Compound; Symmetry; Case; Functional; Remark; Result; experiment
alpha-Tl; -; (11-20) slab, slab thickness = 8.6 Å; DFT-PBEsol; -; surface energy 0.40 J m⁻²; Tl (phase not stated): mean surface energy = 0.562 J/m² (525 to 559 K)
Ga2NAs; R3m, no. 160; Te-for-As substitution, 14.3% Te doping; DFT-PBEsol; -; "unit-cell edge length a 3.621 Å; c-axis length 18.13 Å; doped-site bond distance d_avg, averaged over the 4 nearest neighbours 2.573 Å; relative change in volume per atom 2.921 %"; -
ordered CdSe0.5Te0.5; P3m1, no. 156; (11-20) slab, slab thickness = 4.5 Å; DFT-r2SCAN; -; "average distance from each atom to its closest neighbor 2.633 Å; height difference between the highest and lowest nuclei in the film 2.997 Å; shortest interatomic contact 2.584 Å"; -
Ba2AlAs; Amm2, no. 38; (010) slab, slab thickness = 5.1 Å; DFT-PBE; -; electronic density of states near the Fermi level (within about 0.2 eV) 1.457 states/eV per atom; -
FeB-type TiSi; -; (100) slab, slab thickness = 9.7 Å; DFT-PBEsol; -; "average distance from each atom to its closest neighbor 2.442 Å; height difference between the highest and lowest nuclei in the film 8.073 Å; shortest interatomic contact 2.368 Å"; -
Ta2WN3; P-62m, no. 189; -; PET-MAD-S 1.6 (machine-learned potential); without LO-TO splitting; maximum zone-center phonon frequency (no LO-TO splitting) 758 1/cm; -
LuScSi2O7; C2, no. 5; -; SevenNet-l3i5 (machine-learned potential); -; incompressibility 153 GPa; -
WSSe; -; sheet; DFT-PBE; doubtful; electron affinity 3.43 eV; -
AlH3; Pnnm; (010) surface, 11.0 Å film; HSE06+D3(BJ); -; calculated band gap E_g 3.98 eV; bulk AlH3 (R-3c): optical gap = 3.72 eV (powder, UV-vis diffuse reflectance absorption edge)
ordered Ga0.5Al0.5P; P-4m2, no. 115; Cd-for-Al substitution, 1 in every 8 substituted; PET-OMAD-S (machine-learned potential); -; substitution energy E_sub 1.66 eV; -
BaSrRu2O6; Imm2, no. 44; -; revPBE; -; "electronic density of states near the Fermi level (within about 0.4 eV) 0.483 states/eV per atom; spin polarisation in the vicinity of the Fermi level -25.33 %; highest spin moment of any atom 1.300 Bohr magnetons"; -
MgIn2S4; Fd-3m; -; DFT-PBE; doubtful: it includes the strain energy of another functional's geometry; ΔH_f -0.83 eV/atom; -
MAX-phase Ti2AlN; -; neutral O interstitial defect, calculated in a cell of 32 atoms; DFT-PBEsol; -; electronic density of states near the Fermi level (within about 0.4 eV) 0.416 states/eV per atom; -
C16 Zr2Ni; I4/mcm, no. 140; Ti-for-Zr substitution, 1 in every 16 substituted; DFT-PBE; -; "unit-cell edge length a 6.478 Å; c-axis length 5.217 Å; doped-site bond distance d_avg, averaged over the 15 nearest neighbours 3.122 Å; relative change in volume per atom -1.138 %"; -
D024 HfPt3; P63/mmc; Nb substituting for Hf (site 1 of 2), 1 in 8; DFT-r2SCAN; -; substitution energy E_sub 2.20 eV; -
TaNbAsP; Imm2, no. 44; (010) slab, slab thickness = 6.8 Å; DFT-PBE; -; electronic density of states near the Fermi level (within about 0.2 eV) 0.613 states/eV per atom; -